First-principles data

L10 iron palladium, 120° spin-spiral state by PBEsol -> net spin moment 0.00 μB/atom; vs lab value: Fe0.5Pd0.5 (alloy, Fm-3m): saturation moment per atom 1.604 μB
α-tungsten carbide, -1.2% uniaxial deformation along [1$\bar{1}$00] by LDA -> D(E) averaged from about 0.2 eV below to about 0.2 eV above E$_F$ 0.146 states/eV per atom, energy difference ΔE with respect to the unstrained lattice 2.742 meV per atom, uniaxial stress σ (positive in tension) -7.454 GPa
Sc2PtPdGa2 (space group P-6m2) by OFR2 -> volume per atom 16.8 Å³/atom
GaSCl (space group R3m), on the lattice of AlSCl by rev-vdW-DF2 -> incompressibility 30 GPa
AgAl6Sn (space group P4/mmm) by GAM -> formation energy per atom 0.17 eV per atom
monoclinic BaTa$_2$Se$_2$S$_4$ (space group Cm, monoclinic) by HSE06 -> volume per atom 27.9 Å³/atom
cubic indium germanate, (111) in-plane biaxial strain of -1.5% by PBE0 -> calculated direct gap E$_g$,dir 4.043 eV; vs lab value: unstrained In2Ge2O7 (C2/m): band gap 4.43 eV
hexagonal krypton (space group P6$_3$/mmc, hexagonal) by vdW-DF3-opt2 -> CBM effective mass 0.45 m0; vs lab value: Kr (solid, Fm-3m): electron mass 0.5 m_e (from Wannier series of methyl iodide impurity, impurity absorption spectra)
SrPb5Te6 (space group C2/m) by r2SCAN -> volume per atom 35.5 Å³/atom
rhombohedral MnPd$_2$Al$_4$ intermetallic (space group R$\bar{3}$m, rhombohedral), FM by LDA -> net spin moment 0.25 μB/atom
cubic CePt$_4$In intermetallic (space group F$\bar{4}$3m, cubic), (001) plane strained biaxially by +2%, remaining dimensions unchanged by rev-vdW-DF2 (remark: doubtful: the average over energy may be far from the value at the Fermi level itself, and can even change the other way) -> D(E) averaged from about 0.2 eV below to about 0.2 eV above E$_F$ 1.273 states/eV per atom
tetragonal ordered SnTaTe$_{0.25}$Se$_{0.75}$ (space group I4mm, tetragonal), (001) in-plane biaxial strain of -2% by rev-vdW-DF2 -> D(E) averaged from about 0.4 eV below to about 0.4 eV above E$_F$ 0.495 states/eV per atom
rhombohedral InGa$_3$BP$_5$ (space group R3m, rhombohedral) by HSE06 -> formation energy per atom -0.25 eV per atom
orthorhombic lanthanum gold oxide LaAuO$_2$ (space group Pnnm, orthorhombic), (010) in-plane biaxial strain of +1% by optB88-vdW -> volume per atom 17.4 Å³/atom
triclinic Ga$_5$NPAs$_3$ (space group P1, triclinic), P1 ordered phase, 45% dissimilar pairs by HSE06 -> calculated density 5.244 g/cc, avg. NN distance r$_{NN}$ 2.239 Å, lattice parameter a 6.602 Å, unit-cell edge length b 7.657 Å, unit-cell parameter c 8.478 Å
tetragonal tantalum molybdenum carbide Ta$_3$MoC$_4$ (space group I4/mmm, tetragonal) by r2SCAN -> volume per atom 10.9 Å³/atom
rhombohedral potassium gadolinium telluride KGdTe$_2$ (space group R$\bar{3}$m, rhombohedral), +1.5% uniaxial deformation along [1$\bar{1}$00] by r2SCAN -> net spin moment 1.75 μB/atom
SiSn (space group P3m1) by HSE06 -> calculated direct gap E$_g$,dir 0.918 eV, directional harmonic mean hole mass ⟨1/m$_h$*⟩⁻¹ 0.134 m0
tetragonal dihafnium nitride (space group I4$_1$/amd, tetragonal) by vdW-DF-cx -> D(E) averaged from about 0.2 eV below to about 0.2 eV above E$_F$ 0.412 states/eV per atom
rhombohedral RbZnSeH (space group R$\bar{3}$m, rhombohedral) by PET-OMAD-S (machine-learned potential) -> Voigt–Reuss–Hill shear modulus 18.05 GPa, modulus of elasticity (Hill average) 45.53 GPa, C$_{11}$ 57.29 GPa, C$_{12}$ 25.97 GPa, C$_{13}$ 19.30 GPa, C$_{33}$ 45.91 GPa
monoclinic ordered Mg$_{0.6}$Zn$_{0.3}$Hg$_{0.1}$S$_{0.2}$Te$_{0.8}$ (space group Cm, monoclinic) by LDA -> calculated energy band gap 0.47 eV
orthorhombic KAsS$_3$ (space group Immm, orthorhombic) by PET-MAD-S 1.6 (machine-learned potential) -> volume per atom 27.7 Å³/atom
orthorhombic MnNF (space group Pmn2$_1$, orthorhombic), at a pressure of 2 GPa by r2SCAN -> longest N–neighbour distance in the first coordination sphere 1.828 Å, change in cell volume -1.276 %
cubic niobium gallium sulfide Nb$_4$GaS$_8$ (space group F$\bar{4}$3m, cubic) by GFN1-xTB (tight binding) -> calculated energy band gap 0.00 eV; vs lab value: band gap 0.13 eV (cubic lacunar spinel, single crystal, 300 K, infrared reflectivity)
cubic cadmium polonide (space group F$\bar{4}$3m, cubic) by r2SCAN+SOC -> formation energy per atom -0.27 eV per atom
CuIn3Bi3 (space group Fmm2) by r2SCAN -> formation energy per atom 0.16 eV per atom
monoclinic GdIn$_4$ intermetallic (space group P2$_1$/m, monoclinic) by PBEsol -> formation energy per atom -0.35 eV per atom
tetragonal magnesium copper zinc selenide MgCuZn$_2$Se$_4$ (space group I$\bar{4}$2m, tetragonal) by PET-OMat-S (machine-learned potential) -> volume per atom 23.7 Å³/atom
monoclinic Pb$_3$Te$_2$Br$_2$ (space group C2/m, monoclinic), (001) in-plane biaxial strain of +1.5% by r2SCAN -> volume per atom 39.3 Å³/atom
cubic NbCo$_2$Ag intermetallic (space group Fm$\bar{3}$m, cubic) by LAK -> spectral reflectance at 589 nm 55.71 %, RI at 589 nm 4.196, imaginary part of the refractive index at 589 nm 3.301, RI at 193 nm 1.072, imaginary part of the refractive index at 193 nm 1.821
tetragonal calcium manganese antimonide CaMnSb$_2$ (space group P4/nmm, tetragonal), (001) in-plane biaxial strain of -1.5% by PBEsol -> largest local magnetic moment (spin contribution) 3.409 μ_B, energy difference ΔE with respect to the unstrained lattice 4.092 meV per atom, average in-plane stress (tensile positive) -1.847 GPa
monoclinic indium copper tin antimonide In$_2$Cu$_3$SnSb$_3$ (space group Cm, monoclinic), ε = +3% along [010], all other strain components zero by vdW-DF-cx (remark: doubtful) -> D(E) averaged from about 0.2 eV below to about 0.2 eV above E$_F$ 0.475 states/eV per atom